DFT results

With r2SCAN, we obtain for SnAgU (space group P6$_{3}$/mmc) a volume of 22.3 Å³ per atom.
With PBEsol, we obtain for Ga$_{4}$N$_{3}$P (space group R3m) (at p = 4 GPa) a volume of 12.9 Å³ per atom.
Calculations on NaCl-type tin selenide (+0.75% biaxial strain parallel to (111)) with r2SCAN yield a volume of 27.3 Å³ per atom. In experiments on unstrained SnSe (Fm-3m), the volume is 27.27 Å³/atom (diffraction).
With PBEsol, we obtain for NbTiZrSb (space group I4/mmm) a volume of 19.0 Å³ per atom.
Calculations on FeAl$_{2}$V (space group I4/mmm) with PBEsol yield a volume of 13.3 Å³ per atom.
Calculations on WHfSi$_{2}$C$_{4}$ (space group P3m1) (P3m1 ordered phase, 30% dissimilar pairs) with PBEsol yield a volume of 12.3 Å³ per atom.
Calculations on CaLaMn4As4 (space group P4/mmm) with HSE06 yield a volume of 21.6 Å³ per atom.
Calculations on TiZrGe$_{2}$O$_{8}$ (space group I$\bar{4}$) (+1.2% biaxial strain parallel to (001)) with rigid-ion Morse (force field) yield a volume of 10.9 Å³ per atom.
With HSE06, we obtain for Ga$_{2}$InAg$_{3}$Se$_{6}$ (space group I$\bar{4}$) a volume of 26.2 Å³ per atom.
Calculations on Li$_{8}$Ge (space group I4/mmm) with LDA yield a volume of 16.6 Å³ per atom.
With rVV10, we obtain for Sn$_{2}$SiSSe$_{5}$ (space group P3m1) a volume of 24.8 Å³ per atom.
Calculations on MgPb3S4 (space group R-3m) with r2SCAN yield a volume of 24.3 Å³ per atom.
Calculations on C$_{8}$H$_{8}$OSe$_{2}$ (space group P$\bar{1}$) (at p = 0.5 GPa) with HSE06+D3 yield a volume of 10.7 Å³ per atom.
Calculations on Bi$_{3}$Pd$_{8}$Sr$_{4}$Sb (space group Fmm2) (+3% biaxial strain parallel to (010)) with HSE06 yield a volume of 25.5 Å³ per atom.
Calculations on Cu$_{2}$Fe$_{4}$Ti$_{5}$Zr (space group I4/mmm) with PBEsol yield a volume of 13.5 Å³ per atom.
With AM05, we obtain for Hg$_{5}$Se$_{4}$Te (space group R3m) (+1.5% biaxial strain parallel to (0001)) a volume of 31.8 Å³ per atom.
With rVV10, we obtain for C16H4Cl4N4 (space group P-1) (at 1 GPa) a volume of 11.7 Å³ per atom. When C16H4Cl4N4 (P-1) at ambient pressure is measured, the volume is 12.89 Å³/atom (296 K, diffraction).
Calculations on ScAlSi2 (space group P-3m1) with SevenNet-l3i5 (machine-learned potential) yield a volume of 18.3 Å³ per atom.
With HSE06, we obtain for Ga$_{3}$Al$_{3}$Mn$_{2}$ (space group C222) (+1.2% biaxial strain parallel to (001)) (remark: doubtful) a volume of 16.4 Å³ per atom.
With r2SCAN, we obtain for MnZrO$_{4}$ (space group P2$_{1}$/c) (at p = 3 GPa) a volume of 10.8 Å³ per atom.
Calculations on Cs2KSnOF5 (space group I4mm) (-1.6% uniaxial strain along [110]) with HSE06 yield a volume of 20.0 Å³ per atom.
With MACE-MPA-0 (machine-learned potential), we obtain for β-berlinite (aluminum phosphate) a volume of 14.6 Å³ per atom. Measurements on AlPO4 (P3221) find a volume of 12.88 Å³/atom (298 K, diffraction).
With PET-OMAD-S+D3(BJ) (machine-learned potential), we obtain for WSc$_{6}$O$_{12}$ (space group R$\bar{3}$) (-1.2% biaxial strain parallel to (0001)) a volume of 10.8 Å³ per atom. Experiment gives unstrained WSc6O12 (R-3) a volume of 11.66 Å³/atom (diffraction).
Calculations on BeCd$_{4}$S$_{5}$ (space group R3m) with PBEsol yield a volume of 22.6 Å³ per atom.